First-principles data

Q: What does LDA give for B2 TaRu (Pm-3m, #221)?
A: The average volume per atom is 15.2 Å^3/atom.
In the lab, TaRu (Pm-3m) shows a volume of 16.19 Å³/atom (diffraction).

Q: What does r2SCAN give for Fe7Co5PtNi (P4mm) (at 5 GPa)?
A: The average volume per atom is 11.5 Å^3/atom.

Q: What does r2SCAN give for SrPtO3 (P63/mmc)?
A: The formation enthalpy is -1.62 eV/atom.

Task: estimate the PET-MAD-S 1.6 (machine-learned potential) result for β-MoB (Cmcm) (+1% biaxial strain in the (100) plane).
Answer: strain energy per atom 2.934 meV/atom and average of the two in-plane principal stresses (tension taken as positive) 4.628 GPa

Q: What does PBEsol give for cubic Ti6NiAl intermetallic (Pm-3, #200) (+1% biaxial strain in the (001) plane)?
A: The mean density of states in a window of roughly ±0.2 eV centred on E_F is 1.372 states/eV per atom, the strain energy per atom is 2.023 meV/atom and the average of the two in-plane principal stresses (tension taken as positive) is 2.114 GPa.

Task: estimate the rSCAN result for tetragonal lead hafnium titanium oxide (Pb2HfTiO6) (P4/mmm, #123).
Answer: m_h* (harmonic average over directions) 0.468 m₀

Task: estimate the PBEsol result for Hf2ZrGe2 (P4/mbm) (on the lattice of Hf2VGe2).
Answer: elastic constant C33 268.8 GPa, elastic constant C44 131.3 GPa, Hill-averaged Poisson ratio 0.265, polycrystalline longitudinal sound velocity 5.543 km/s, S-wave velocity of the polycrystalline material 3.137 km/s and Debye temperature derived from elastic moduli 405.2 K

Q: What does rVV10 give for monoclinic C2H12Ga2N2 (P21/c, #14) (at 8 GPa)?
A: The m_h* (harmonic average over directions) is 1.415 m₀.

Task: estimate the SevenNet-0 (machine-learned potential) result for tetragonal magnesium cadmium zinc selenide (Mg2CdZn2Se5) (I-4m2, #119) (on the lattice of Mg2CdZn2S5).
Answer: elastic constant C44 16.80 GPa, Hill-averaged Poisson ratio 0.441, polycrystalline longitudinal sound velocity 4.590 km/s, S-wave velocity of the polycrystalline material 1.496 km/s and Debye temperature derived from elastic moduli 179.6 K

Q: What does r2SCAN give for cubic thallium tungsten bromide (Tl2WBr6) (Fm-3m, #225)?
A: The average volume per atom is 30.7 Å^3/atom.

Q: What does HSE06 give for hexagonal C2 Se1 Sn4 Te1 (P-6m2, #187) (at 3 GPa)?
A: The theoretical band gap is 0.00 eV.

Task: estimate the r2SCAN+rVV10 result for monoclinic Bi1 S1 Si1 (C2/m, #12).
Answer: average volume per atom 26.5 Å^3/atom

Task: estimate the DD-PBE0 result for C6Cl2N2S4 (P21/c) (+2.4% biaxial strain in the (001) plane).
Answer: theoretical band gap 2.14 eV

Task: estimate the v2-sregTM result for monoclinic hafnium zirconium vanadium selenide (HfZrV2Se8) (P2/m, #10) (at 4 GPa).
Answer: net magnetization 0.18 μB per atom

Task: estimate the r2SCAN result for tetragonal potassium iridium bromide (K2IrBr5) (P4/mmm, #123).
Answer: average volume per atom 33.4 Å^3/atom

Task: estimate the HSE06 result for Ti3SbO2 (P-3m1) (at 6 GPa).
Answer: theoretical band gap 0.00 eV

Q: What does LDA give for trigonal PdAu3Sn6 intermetallic (P3m1, #156) (remark: doubtful: the average over energy may be far from the value at the Fermi level itself, and can even change the other way)?
A: The mean density of states in a window of roughly ±0.2 eV centred on E_F is 0.417 states/eV per atom.

Q: What does PET-OMat-S (machine-learned potential) give for orthorhombic niobium phosphide (Nb2P) (Pnma, #62)?
A: The lowest optical phonon frequency at Γ (imaginary shown as negative) is 97.46 cm-1.

Q: What does HSEsol give for monoclinic Mn6Ga2Al intermetallic (C2/m, #12)?
A: The net magnetization is 2.52 μB per atom.

Task: estimate the HSE06 result for rhombohedral manganese zirconium oxide (MnZr3O8) (R-3m, #166).
Answer: largest single-site spin moment (m_max) 3.124 Bohr magnetons and median optical transition energy 7.811 eV

Q: What does HSE06 give for tetragonal scandium lead tantalum oxide (ScPb2TaO6) (P4/mbm, #127) (-3% uniaxial strain along [100])?
A: The average volume per atom is 13.2 Å^3/atom.

Q: What does PBEsol give for NaTlGeF6 (F-43m) (remark: doubtful)?
A: The effective mass of electrons is 1.15 m₀.

Task: estimate the PET-OMAD-S (machine-learned potential) result for orthorhombic Ge1 Na4 Si3 (Pmm2, #25) (-0.5% biaxial strain in the (010) plane).
Answer: strain energy per atom 0.319 meV/atom and average of the two in-plane principal stresses (tension taken as positive) -0.431 GPa

Task: estimate the LDA (VWN) result for tetragonal MoRhCo6 intermetallic (P4/mmm, #123).
Answer: mean density of states in a window of roughly ±0.2 eV centred on E_F 1.427 states/eV per atom, near-E_F spin polarization -3.17 % and largest single-site spin moment (m_max) 1.206 Bohr magnetons

Task: estimate the r2SCAN result for monoclinic aluminum gold oxide (AlAu3O6) (C2/m, #12) (-1% uniaxial strain along [010]).
Answer: theoretical band gap 1.20 eV

Task: estimate the HISS result for orthorhombic Sc3CoAg2 intermetallic (Cmmm, #65) (+1.2% biaxial strain in the (001) plane).
Answer: average volume per atom 18.6 Å^3/atom

Q: What does r2SCAN+D3(BJ)-ATM give for Sr2Zr3O8 (C2/m) (at 12 GPa)?
A: The m_h* (harmonic average over directions) is 1.915 m₀.

Task: estimate the PET-OMAD-S (machine-learned potential) result for In3GaP3As (Cm).
Answer: formation enthalpy -0.23 eV/atom

Q: What does HSE06 give for orthorhombic niobium boride (NbB) (Pnma, #62)?
A: The theoretical band gap is 0.00 eV.
In experiments on NbB (B_f, Cmcm), the band gap is 0 eV (a metal, no gap).

Q: What does PBEsol give for monoclinic Ag2 O4 Si1 Zn1 (C2/m, #12) (remark: doubtful)?
A: The m_h* (harmonic average over directions) is 1.183 m₀.

Q: What does PBEsol give for triclinic hafnium tin molybdenum oxide (HfSnMo2O10) (P-1, #2)?
A: The Debye temperature derived from elastic moduli is 281.0 K.

Task: estimate the PBEsol result for orthorhombic tantalum vanadium oxide (TaVO5) (Pmc21, #26) (+1.5% biaxial strain in the (001) plane).
Answer: cell length a 3.446 angstrom, lattice constant b 11.84 angstrom, c-axis lattice parameter 5.428 angstrom, mass density 4.677 g/cm^3, average nearest-neighbor distance 1.773 angstrom and minimum first-shell coordination distance d_min of Ta 1.828 angstrom